First-principles data

- Be$_{2}$PI in R3m, ultrathin sheet, 3 ML: r2SCAN+D3(BJ)-ATM (remark: doubtful: the gap is so narrow that the bands may be crossed or inverted) computed energy band gap 0.02 eV
- Ga$_{3}$AlN$_{2}$P$_{2}$ (010) in Cm, film thickness 5.3 Å: r2SCAN+D3(BJ) computed energy band gap 1.23 eV
- rhombohedral LaGaO3 in R-3c, (11-20) surface, 11.2 Å film: RPBE computed energy band gap 2.67 eV; vs measured: bulk LaGaO3 (Pnma): band gap 4.4 eV
- InGaSb$_{2}$ in Pmn2$_{1}$: DFT-r2SCAN computed energy band gap 0.26 eV; vs measured: Ga0.5In0.5Sb (alloy, F-43m): band gap 0.34 eV
- hexagonal BaCl$_{2}$ (10$\bar{1}$0), film thickness 20.7 Å: DFT-PBEsol computed energy band gap 4.51 eV
- B1 MgS (001), film thickness 12.9 Å: HSE06@PBE computed energy band gap 3.81 eV
- Mg3ZnIn2 in Amm2: PBE+D3 computed energy band gap 0.00 eV
- HfSi in P6$_{3}$/mmc: DFT-r2SCAN computed energy band gap 0.00 eV
- MgCdO$_{2}$ (110) in P4/mmm, film thickness 6.9 Å: HSE06@PBE computed energy band gap 1.77 eV
- Co$_{2}$MnWP$_{2}$ in Pmn2$_{1}$: WC computed energy band gap 0.00 eV
- WTeS in C2/m, ultrathin sheet, 1 ML: PBE+D3(BJ) computed energy band gap 1.34 eV
- Sn$_{3}$S$_{2}$Se$_{4}$ in C2/m, ultrathin sheet, 2 ML: HSE06@PBE computed energy band gap 1.68 eV